Ba2Ag3PdZn4 [C222] by DFT-PBEsol → volume per atom 21.8 A^3/atom
Pt3AgCu8 [C2/m] by DFT-r2SCAN → volume per atom 13.0 A^3/atom
Co5Al6 [Immm] by DFT-r2SCAN → volume per atom 12.1 A^3/atom
In5GaAl4P6Sb4 [Cm] by DFT-PBEsol → volume per atom 26.2 A^3/atom
InAlAsSb [R3m] by DFT-r2SCAN → volume per atom 28.9 A^3/atom
SrNi2Mg3 [P6/mmm] by PET-OMat-S (machine-learned potential) → volume per atom 20.7 A^3/atom
Ag4Au5Cu6 [R3] by PET-MAD-S 1.6 (machine-learned potential) → volume per atom 16.4 A^3/atom
Ga6Se3S2 [C2/m] by DFT-PBEsol → volume per atom 19.3 A^3/atom
Al2ZrO5 [Cmcm] by DFT-r2SCAN → volume per atom 11.1 A^3/atom
Sn3PbSi2 [I-4m2] by DFT (LDA) → volume per atom 29.9 A^3/atom
PbSnO3 [C2/m] by DFT-PBEsol → volume per atom 15.5 A^3/atom; vs expt.: PbSnO3 (Fd-3m): volume 15.39 Å³/atom (diffraction)
Zr5In [Cmmm] by MACE-MPA-0 (machine-learned potential) → volume per atom 22.6 A^3/atom
NbRu4CuAl4 [Amm2] by DFT-r2SCAN → volume per atom 13.7 A^3/atom
CaH2PbO2Br2 [Cm] by DFT-r2SCAN → volume per atom 18.4 A^3/atom
SrSnF6 [P312] by DFT-PBEsol → volume per atom 17.2 A^3/atom
SrSn5Te6 [C2/m] by SevenNet-0 (machine-learned potential) → volume per atom 34.2 A^3/atom
Ti4CuTe8 [F-43m] by DFT-r2SCAN → volume per atom 27.2 A^3/atom
PbTiO3 [P21/m] by r2SCAN+D3(BJ) → volume per atom 13.6 A^3/atom; vs expt.: PbTiO3 (P4mm): volume 12.68 Å³/atom (298 K, diffraction)
CdO [Fm-3m] by SevenNet-0+D3(BJ) (machine-learned potential) → volume per atom 13.4 A^3/atom; vs expt.: volume 12.95 Å³/atom (diffraction)
InGa3Se4 [Cm] by rVV10 → volume per atom 27.0 A^3/atom
SrSiBi2O8 [P-3] by DFT-r2SCAN → volume per atom 13.8 A^3/atom
ZrSe3 [P2_1/m] by r2SCAN+rVV10 → volume per atom 24.1 A^3/atom; vs expt.: volume 23.89 Å³/atom (diffraction)
W2Mo2Co [P1] by DFT-PBEsol → volume per atom 14.7 A^3/atom
Ba3TaTi2O9 [P-3m1] by SevenNet-0 (machine-learned potential) → volume per atom 13.6 A^3/atom
Mg2Cd2S3Se [Pmmm] by DFT-r2SCAN → volume per atom 19.9 A^3/atom
Hf3ZrPt4Al2Bi2 [C2] by DFT-r2SCAN → volume per atom 21.1 A^3/atom
Ca4FeMnNiC5 [Cm] by DFT-PBEsol → volume per atom 15.4 A^3/atom
ZrCu3 [P6_3/mmc] by SevenNet-l3i5 (machine-learned potential) → volume per atom 14.8 A^3/atom
Mn2Co5 [C2/m] by MACE-MPA-0 (machine-learned potential) → volume per atom 10.8 A^3/atom
InGaAl6Sb8 [Cm] by DFT-PBEsol → volume per atom 29.9 A^3/atom
Ti3C2N [Immm] by DFT-r2SCAN → volume per atom 9.9 A^3/atom
Ca4PS2Cl [I4/mmm] by DFT-r2SCAN → volume per atom 23.9 A^3/atom